First-principles data

r²SCAN predicts that Cd4SSe2Te (R3m) (remark: without LO-TO splitting) has a highest Γ-point phonon frequency of 272 cm⁻¹.
mBEEF gives SrBi2S6 (P-31m) (under uniaxial strain of +2% in the [1-100] direction) a volume per atom of 29 A^3/atom.
r²SCAN predicts that NiSi2 (Fm-3m) ((110) biaxial strain, ε = -2.25%) has a density of states N(E) averaged over approximately E_F ± 0.2 eV of 0.269 states/eV per atom, an average Fermi velocity of 6.416 10⁵ m/s, a direction-averaged Drude plasma frequency of 5.413 eV, a direction-averaged ρλ of 13.61 10⁻¹⁶ Ω m², an E_strain of 12.54 meV atom⁻¹ and an avg. in-plane stress (+ = tension) of -6.568 GPa. Experiment gives unstrained NiSi2 (Fm-3m) a plasma energy of 4.6 eV (Drude fit to optical constants).
AM05 predicts that C49 TiSi2 (Cmcm) has a volume per atom of 14 A^3/atom. When TiSi2 (Fddd) is measured, the volume is 14.14 Å³/atom (diffraction).
N12 gives TiPtCu (P4/nmm) a volume per atom of 14 A^3/atom.
MACE-MPA-0+D3(BJ) (machine-learned potential) predicts that Sb4Se4TeS (P2/m) ((001) biaxial strain, ε = -1%) has an E_strain of 0.964 meV atom⁻¹ and an avg. in-plane stress (+ = tension) of -0.591 GPa.
PBEsol predicts that HfZrMo2Si2 (Cm) has a K_0 of 189 GPa.
HSE06 predicts that Zn4Cu (I4/mmm) (at the lattice parameters of Pt4Cu) has a frequency of the lowest Γ-point optical mode (negative values denote imaginary frequencies) of 62.65 cm⁻¹.
PBEsol predicts that Ta2Ga5Co (C222) (remark: doubtful: it relaxed to a cell whose proportions differ from the given one's by over 8%) has a K_0 of 155 GPa.
r²SCAN predicts that MoW3 (Immm) has a volume per atom of 16 A^3/atom.
r²SCAN+rVV10 predicts that Zr2SnS6 (C2/m) has a theoretical bandgap of 1.0 eV.
PET-OMat-S+D3(BJ) (machine-learned potential) predicts that BiSb3Se6 (Pmn21) has an E_form of -0.3 eV per atom.
r²SCAN+SOC predicts that Fe2P-type Pd2Ge has a density of states N(E) averaged over approximately E_F ± 0.2 eV of 0.239 states/eV per atom.
r²SCAN+rVV10 predicts that Cu3N (Pm-3m) (+3% uniaxial strain along [111]) has an E_strain of 2.127 meV atom⁻¹ and a uniaxial stress (+ tensile, − compressive) of 1.740 GPa.
PET-MAD-S 1.6 (machine-learned potential) gives LuMoO4F (P-1) (remark: without LO-TO splitting) a highest Γ-point phonon frequency of 942 cm⁻¹.
CHGNet 0.3.0 (machine-learned potential) predicts that Sc2HfNbO (P4/mmm) has a frequency of the lowest Γ-point optical mode (negative values denote imaginary frequencies) of 56.77 cm⁻¹.
PBEsol gives 2H-Ag a density of states N(E) averaged over approximately E_F ± 0.2 eV of 0.281 states/eV per atom and an average Fermi velocity of 13.36 10⁵ m/s.
DD-r²SCANH predicts that H3SBr (R3m) (under uniaxial strain of +1.5% in the [1-100] direction) has a theoretical minimum direct energy gap of 6.888 eV.
r²SCAN gives PtIr3 (Cmmm) an electron-phonon coupling constant λ of 0.491 and an average distance an electron travels between collisions at 300 K of 5.661 nm.
r²SCAN predicts that Au2Ge2BiSb (Pm) (under uniaxial strain of +1% in the [001] direction, other dimensions fixed) has a nearest-neighbor distance averaged over all atoms of 2.700 Å, a min. Ge–1NN distance of 2.612 Å and a maximum distance from Ge to its first-shell neighbors of 2.662 Å.
LDA gives K4SeTe (R-3m) an E_form of -1.2 eV per atom.
r²SCAN gives ZnAlBiS (R3m) a volume per atom of 26 A^3/atom.
MS2 predicts that ScNb2B6 (P6/mmm) has a density of states N(E) averaged over approximately E_F ± 0.2 eV of 0.219 states/eV per atom.
HSE06 gives Cs3BS2O (Pm) (remark: doubtful: it includes the strain energy of another functional's geometry) an energy relative to the composition-weighted average of Cs3BO3 and Cs3BS3 in their P63/m forms of -2.679 meV atom⁻¹.